Computed values

* zinc-blende InSb (F-43m): GGA-PBEsol (remark: doubtful) polycrystalline shear modulus in the Voigt-Reuss-Hill approximation 20.10 GPa, polycrystalline Young's modulus (Hill) 52.33 GPa, elastic stiffness c11 61.86 GPa, elastic stiffness c12 35.08 GPa, elastic stiffness c44 26.38 GPa, VRH Poisson's ratio 0.302 [expt.: shear modulus 24.2 GPa (zincblende, isotropic polycrystal average), Young's modulus 61.9 GPa (zincblende, isotropic polycrystal average), C11 67.2 GPa (ZnS type, single crystal, adiabatic), C12 36.7 GPa (zincblende, 298 K), C44 30.71 GPa (single crystal, 300 K), Poisson's ratio 0.27 (sphalerite)]
* VPtTe4 (vanadium platinum telluride) (P2/m), +0.75% [001] uniaxial strain: DFT-LDA magnetic moment per atom 0.26 μB/atom
* LaYGeI2, 2D sheet, under an in-plane biaxial strain of +0.75%: MACE-MPA-0 (machine-learned potential) strain energy 0.852 meV atom⁻¹, average in-plane stress (tensile positive) 0.535 N/m
* Y6Fe16Al7 intermetallic (Fm-3m): GGA-PBE ΔEf -0.23 eV per atom
* zinc-blende AlP (F-43m): PBE+D4 average volume per atom 20.2 Å³ per atom
* FeCoNi2 intermetallic (Pmm2): optB86b-vdW average volume per atom 10.8 Å³ per atom
* Ni3Ag3Sn2 (P4mm), at 4 GPa: GGA-PBEsol density of states within about 0.2 eV of the Fermi energy 0.559 states/eV per atom
* Mg2SnSiN4 (C2): SevenNet-l3i5 (machine-learned potential) bulk modulus B 141 GPa
* TiSn3S4Se4, sheet: GGA-PBE (remark: doubtful) vacuum work function 6.06 eV
* RuNi3Si8 (ruthenium nickel silicide) (P4/mmm): GFN1-xTB (tight binding) average volume per atom 15.2 Å³ per atom
* polar orthorhombic HfO2 (Pca21): LAK CBM effective mass 2.07 m_0
* ScFeGe (scandium iron germanide) (P-62m), +1.6% axial strain along [0001] at fixed cross-section: GGA-PBE magnetic moment per atom 0.62 μB/atom
* ScInZn2Al2O8 (Pm), at 3 GPa: r²SCAN (remark: doubtful) hole effective mass (harmonic mean over directions) 1.888 m_0
* In2PSb (P-4m2): vdW-DF-cx average volume per atom 30.7 Å³ per atom
* W3MoGeSi7 (Cm): PET-MAD-S 1.6 (machine-learned potential) ΔEf -0.29 eV per atom
* Bi3Te2S (P-3m1), (0001) biaxial strain, ε = -0.8%: PBE+D3(BJ) (remark: without LO-TO splitting) highest Γ-point phonon frequency 212 cm⁻¹
* In4GaP3As2 (R3m): GFN1-xTB (tight binding) elastic stiffness c44 19.30 GPa, VRH Poisson's ratio 0.347, Vickers hardness (empirical model) 3.231 GPa, speed of sound (longitudinal, polycrystalline) 4.300 km s⁻¹, aggregate shear-wave velocity VS 2.082 km s⁻¹, Debye temperature ΘD from the average sound velocity 235.2 K
* ZrSiC2 (P63mc): GGA-PBE average volume per atom 13.4 Å³ per atom
* MoWCo4 intermetallic (P-6m2): EAM (force field) lowest zone-center optical phonon frequency (negative if imaginary) 42.75 cm⁻¹
* Ga2AlP3 (gallium aluminum phosphide) (P-3m1), same cell size and shape as In2AlP3: r²SCAN computed band gap Eg 0.00 eV
* CuAgCr2Ti2S8 (Imm2), +2% [100] uniaxial strain: r²SCAN magnetic moment per atom 0.43 μB/atom
* AlBN2 (C2/m), at 4.5 GPa: rev-vdW-DF2 computed band gap Eg 2.45 eV
* defect chalcopyrite ZnGa2Se4 (I-4), (001) biaxial strain, ε = +1%: GGA-PBEsol lowest zone-center optical phonon frequency (negative if imaginary) 77.14 cm⁻¹, average ε∞ 7.963, zero-frequency electronic refractive index (directional average) 2.822
* defect chalcopyrite CdGa2Te4: CHGNet 0.3.0 (machine-learned potential) average volume per atom 34.1 Å³ per atom [expt.: volume 31.32 Å³/atom (diffraction)]
* AlIn intermetallic (Pm-3m): GGA-PBEsol computed band gap Eg 0.00 eV
* Hf2ZrC3 (hafnium zirconium carbide) (C2/m): DFT-LDA (remark: doubtful: it includes the strain energy of another functional's geometry) ΔE vs. P2/m order -0.358 meV atom⁻¹
* YTaO4 (yttrium tantalum oxide) (Cmmm): r²SCAN length of lattice vector a 6.923 Å, lattice parameter b 7.139 Å, lattice parameter c 3.225 Å, crystallographic density Dx 6.955 g/cm³, mean nearest-neighbour distance 2.026 Å [expt.: YTaO4 (phase not stated): density 7.5 g/cm³ (Nb-activated phosphor)]
* HgZnBr4 (mercury zinc bromide), 2D sheet, same cell size and shape as CdZnBr4: GGA-PBEsol E_vac − E_VBM 6.67 eV
* Co2OS (P-6m2), at 5 GPa: GGA-PBE average volume per atom 10.2 Å³ per atom
* LuTaO4 (lutetium tantalum oxide) (P-4m2): GGA-PBE hole effective mass (harmonic mean over directions) 1.458 m_0
* Li4CuFeO4 (lithium copper iron oxide) (P2/m): r2SCAN+rVV10 (remark: doubtful: it includes the strain energy of another functional's geometry) ΔEf -1.63 eV per atom
* SiPS3, 2D sheet: GGA-PBE hole effective mass (harmonic mean over directions) 0.676 m_0